DFT results

According to LDA, cubic bismuth telluride (BiTe) (Fm-3m) has a DOS within ~0.2 eV of EF of 0.734 states/eV per atom and an average electron speed at the Fermi level of 12.83 10⁵ m/s.
According to PBEsol, orthorhombic Sc-W-Pt compound ScWPt2 (Amm2) has a DOS within ~0.2 eV of EF of 0.482 states/eV per atom and an average electron speed at the Fermi level of 2.930 10⁵ m/s.
At the PBE level, orthorhombic Zn-Zr-Ni-In compound ZnZr2NiIn (Cmmm) shows a unit-cell edge length a of 10.27 Å, a b-axis lattice constant of 10.39 Å, a lattice constant c of 3.457 Å, a density of 7.586 g/cm^3, a mean nearest-neighbour distance of 2.636 Å and a smallest first-neighbour distance of zirconium of 2.600 Å.
According to PBEsol, Ba2SrTi3O9 (Amm2) (-1.5% biaxial strain in the (001) plane) has a mean atomic volume of 12.1 Å³ per atom.
At the PBEsol level, orthorhombic calcium gallium arsenide (Ca5Ga2As6) (Pbam) (+2.4% biaxial strain parallel to (100)) shows a mean atomic volume of 24.3 Å³ per atom. In the lab, unstrained Ca5Ga2As6 (Pbam) shows a volume of 23.90 Å³/atom (diffraction).
According to PET-OMat-S (machine-learned potential), SrMgO2 (Pnma) has a mean atomic volume of 13.6 Å³ per atom.
At the GFN1-xTB (tight binding) level, Ge5Si9 (R3m) (-0.75% uniaxial strain along [0001]) shows a harmonic mean of the directional hole effective masses of 0.219 m0, a strain energy of 0.522 meV atom⁻¹ and a stress along the uniaxial loading direction (positive for tension) of -0.981 GPa.
At the LDA level, cubic Li-Ag compound LiAg7 (Fm-3m) (-1.6% uniaxial strain parallel to [110]) shows a calculated VBM–CBM gap of 0.00 eV.
At the CHGNet 0.3.0+D3(BJ) (machine-learned potential) level, monoclinic HfS2SeTeZr (Pm) (-1.2% biaxial strain parallel to (001)) shows a strain energy of 0.944 meV atom⁻¹ and an average in-plane stress (tensile positive) of -0.561 GPa.
At the PBE level, AlTaO4 (C2/m) shows a unit-cell edge length a of 12.28 Å, a b-axis lattice constant of 3.819 Å, a lattice constant c of 6.518 Å, a density of 6.199 g/cm^3, a mean nearest-neighbour distance of 1.884 Å and a lattice parameter β (conventional cell) of 107.7 degrees. When it is measured, a = 12.135, b = 3.776, c = 6.449 Å (database entry for the structure in Z. Anorg. Allg. Chem. 596, on the paper's own axes). When AlTaO4 (alumotantite, Pbcn) is measured, the density is 7.47 g/cm³.
According to PET-OMat-S (machine-learned potential), monoclinic indium scandium nitride (InScN2) (Cm) (keeping the InGaN2 lattice) has a frequency of the lowest Γ-point optical mode (negative values denote imaginary frequencies) of 77.67 1/cm.
At the PBEsol level, wurtzite AsB (+2.4% biaxial (0001) strain at constant perpendicular cell length) shows a strain energy of 17.88 meV atom⁻¹ and an average in-plane stress (tensile positive) of 8.368 GPa.
According to r²SCAN, rhombohedral lead bismuth titanium oxide (PbBi2TiO6) (R3) has a calculated minimum direct band gap of 2.617 eV.
At the PET-OMat-S (machine-learned potential) level, trigonal GePb2 (P-3m1) shows a GH of 11.30 GPa, an isotropic Young's modulus in the Voigt–Reuss–Hill (VRH) scheme of 30.21 GPa, a single-crystal elastic constant C11 of 45.37 GPa, a single-crystal elastic constant C12 of 22.04 GPa, a single-crystal elastic constant C13 of 23.38 GPa and a single-crystal elastic constant C33 of 48.98 GPa.
At the PET-MAD-S 1.6 (machine-learned potential) level, trigonal cesium hafnium fluoride (Cs2HfF6) (P-3m1) shows a mean atomic volume of 19.3 Å³ per atom. In experiments on it, the volume is 19.65 Å³/atom (diffraction).
At the WC level, a two-dimensional (2D) nanosheet of Br3ClMgNi (remark: doubtful: it includes the strain energy of another functional's geometry) shows an enthalpy of formation of -1.16 eV/atom.